- Rb₂SF₆ [#160]: DFT (r2SCAN) volume per atom 17 Å^3/atom
- Ti₂TaCo₆Ge₃ (titanium tantalum cobalt germanide) [#164]: DFT (r2SCAN) maximum atomic magnetic moment μ_max 1.29 Bohr magnetons, magnetization 0.54 T, abs((N_↑ − N_↓)/(N_↑ + N_↓)) at EF 100 %, energy of the lowest non-ferromagnetic order relative to the ferromagnetic state 122 meV per magnetic atom
- Be₂MoSi₂N₅ [#156]: DFT (r2SCAN) ΔEf -1.0 eV atom⁻¹
- γ-Ga: DFT (PBE) net magnetization 0.0 μB per atom
- ZrNF [#14]: DFT (r2SCAN) net magnetization 0.0 μB per atom
- rock-salt TlBr [#225]: vdW-DF-cx ΔEf -0.8 eV atom⁻¹; vs experimental value: TlBr (Pm-3m): formation enthalpy -41.9 kcal/mol (298 K)
- normal spinel Li₂ZnCl₄: DFT (r2SCAN) volume per atom 20 Å^3/atom; vs experimental value: volume 19.77 Å³/atom (diffraction)
- LuMg₂ intermetallic [#227]: DFT (r2SCAN) net magnetization 0.0 μB per atom
- LiIn₃As₂Se₂ [#115]: hybrid DFT (HSE06) calculated smallest direct band-gap energy Eg,dir 1.10 eV
- KBiP2Se6 [P21]: r²SCAN+rVV10 density 4.82 g/cm^3, energy relative to the most stable decomposition products -28 meV atom⁻¹, cohesive energy (E_coh) 3.17 eV atom⁻¹
- Hf₅Sn₂Se₁₂ (hafnium tin selenide) [#12]: r²SCAN+rVV10 density 6.54 g/cm^3, energy relative to the most stable decomposition products 30 meV atom⁻¹, cohesive energy (E_coh) 5.12 eV atom⁻¹
- LiFeW₃Cl₁₂ (lithium iron tungsten chloride) [#3]: r²SCAN+U+rVV10 maximum atomic magnetic moment μ_max 3.57 Bohr magnetons, magnetization 0.00 T, energy of the lowest non-ferromagnetic order relative to the ferromagnetic state -27 meV per magnetic atom
- RbXeF₅ [#44]: DFT (r2SCAN) volume per atom 21 Å^3/atom
- KNaFeO₃ (potassium sodium iron oxide) [#15]: r²SCAN+U ΔEf -1.6 eV atom⁻¹
- crednerite (CuMnO₂): DFT (PBE) net magnetization 0.0 μB per atom
- CuMg₂O₃ (copper magnesium oxide) [#15]: DFT (r2SCAN) volume per atom 9 Å^3/atom